DFT results

Ag2HfRh4Si [P4/mmm, no. 123], in the unit cell of HfRh4Zn2Si by HSE06 → bulk modulus B_0 283 GPa
C20H28I2O4 [P2_1/c, no. 14] by HSE06+D3(BJ) (remark: doubtful) → harmonic average of the effective mass of holes over crystal directions 4.945 m₀
Mn3Pd4 [C2/m, no. 12] by PBEsol (remark: not the ground state; without LO-TO splitting) → highest-frequency Γ mode without LO–TO splitting 248 cm⁻¹
Au3Cu [Pm-3m, no. 221], biaxially strained by -1% in the (111) plane by PBEsol → average in-plane normal stress (+ tensile, − compressive) -1.843 GPa
MnZn2 [P4/mmm, no. 123] by LDA (remark: not the ground state) → net spin moment 0.87 μ_B/atom
NbFeSb (niobium iron antimonide) [P6_3mc, no. 186] by HSE06 (remark: doubtful: it includes the strain energy of another functional's geometry) → formation energy per atom 0.22 eV atom⁻¹
Rb3SbO4 [Imm2], on the lattice of Cs3SbO4 by HLE16 (remark: doubtful) → harmonic average of the effective mass of holes over crystal directions 6.707 m₀
Ta3Ti2W3 [Immm, no. 71] by r2SCAN → cell parameter a 3.233 Å, cell length b 4.537 Å, unit cell dimension c 18.38 Å, ρ 14.66 g/cm^3, average distance from each atom to its closest neighbor 2.733 Å, smallest first-neighbour distance of tungsten 2.681 Å
Ag8In2Sb [C2/m, no. 12] by r2SCAN → cell volume per atom 19.9 Å³ per atom
Sr2Te3 [P-1, no. 2] by HSE06 (remark: doubtful) → harmonic average of the effective mass of holes over crystal directions 0.723 m₀
Cd2K2SrTe4 [C2/m, no. 12], biaxially strained by -0.8% in the (010) plane by r2SCAN → conduction-band effective mass 0.24 m₀
C2Hf3S2Zr [P-3m1, no. 164] by r2SCAN → ρ 9.920 g/cm^3, average distance from each atom to its closest neighbor 2.380 Å, cell parameter a 3.386 Å, unit cell dimension c 24.10 Å
Au2GeO4Sr [I222, no. 23], uniaxial strain ∥ [010]: -1% by PET-MAD-S 1.6 (machine-learned potential) → cell volume per atom 16.7 Å³ per atom
AlAuTi [P6_3/mmc, no. 194], +1.5% (10-10) biaxial strain, out-of-plane dimension fixed by PET-OMat-S (machine-learned potential) → strain energy 6.165 meV/atom, average in-plane normal stress (+ tensile, − compressive) 3.849 GPa
C7Ta6Zr [C2/m, no. 12] by LDA (remark: doubtful: it includes the strain energy of another functional's geometry) → formation energy per atom -0.73 eV atom⁻¹
Bi2HgSn [P4/mmm, no. 123] by PET-OMat-S (machine-learned potential) → cell volume per atom 30.4 Å³ per atom
AsFe8P2Sb5 [Cm, no. 8] by PBEsol (remark: doubtful) → ρ 8.459 g/cm^3, average distance from each atom to its closest neighbor 2.293 Å, cell parameter a 11.20 Å, cell length b 6.633 Å, unit cell dimension c 8.403 Å, angle β between the conventional lattice vectors a and c 131.4 degrees
MgSc4Se8Zn [F-43m, no. 216] by r2SCAN → cell parameter a 11.09 Å, ρ 4.385 g/cm^3, average distance from each atom to its closest neighbor 2.566 Å, smallest first-neighbour distance of selenium 2.489 Å, maximum first-shell bond length around selenium 2.725 Å
PdAgSn6 [P-1] by PET-OMat-S (machine-learned potential) → modulus of rigidity (Hill average) 13.71 GPa, Young's modulus E in the Hill approximation 37.97 GPa, ν_VRH 0.385, speed of sound (longitudinal, polycrystalline) 3.111 km s⁻¹, transverse sound velocity v_t of the polycrystalline aggregate 1.347 km s⁻¹, θ_D from elastic constants 154.0 K
CdSb2 [Pa-3, no. 205] by PET-MAD-S 1.6 (machine-learned potential) → formation energy per atom 0.15 eV atom⁻¹
BaSnHf2O6 [Fm-3m] by HSE06 → conduction-band effective mass 0.36 m₀
LaNiSn [P6_3/mmc, no. 194] by PBEsol → cell volume per atom 22.9 Å³ per atom
Cu2NiSn [P4/mmm, no. 123], uniaxial strain ∥ [110]: -4.5% by WC → cell volume per atom 13.1 Å³ per atom [measured: unstrained Cu2NiSn (Fm-3m): volume = 13.26 Å³/atom (diffraction)]
CuSO4 (cupric sulfate) [C2/c, no. 15] by mBEEF → formation energy per atom -1.38 eV atom⁻¹ [measured: CuSO4 (chalcocyanite, Pnma): formation enthalpy = -184.36 kcal/mol]
Mn3Pb [P6_3/mmc, no. 194], at p = 2 GPa by PBEsol+DMFT → maximum dynamically screened moment of a d shell in the paramagnetic state 3.612 μ_B, largest instantaneous d-shell moment m_inst 3.740 μ_B
CoPdSi4 [R-3m] by LDA → cell volume per atom 13.8 Å³ per atom
Hg8S6SeTe [Pm, no. 6] by r2SCAN (remark: doubtful: two programs disagree under PBEsol) → average distance from each atom to its closest neighbor 2.588 Å, unit cell dimension c 14.23 Å
CoCuPtSc [Pmmm, no. 47] by r2SCAN → density of states within about 0.2 eV of the Fermi energy 0.489 states/eV per atom, average Fermi velocity 3.741 10⁵ m/s, spin polarisation near the Fermi level -64.28 %, maximum local spin moment 1.438 μ_B
TiIr4Ge3 [I4/mmm] by LDA → density of states within about 0.2 eV of the Fermi energy 0.866 states/eV per atom
Ta4Pt5 [I4/mmm] by MS-PBEl (remark: doubtful: it includes the strain energy of another functional's geometry) → formation energy per atom -0.55 eV atom⁻¹
Ba2MoNbO6 [Fm-3m, no. 225], at p = 20 GPa by PBEsol (remark: not the ground state) → maximum local spin moment 0.003 μ_B
Pt2Se6V [P-3m1, no. 164], in the unit cell of VPt2S6 by r2SCAN+D3(BJ) → net spin moment 0.14 μ_B/atom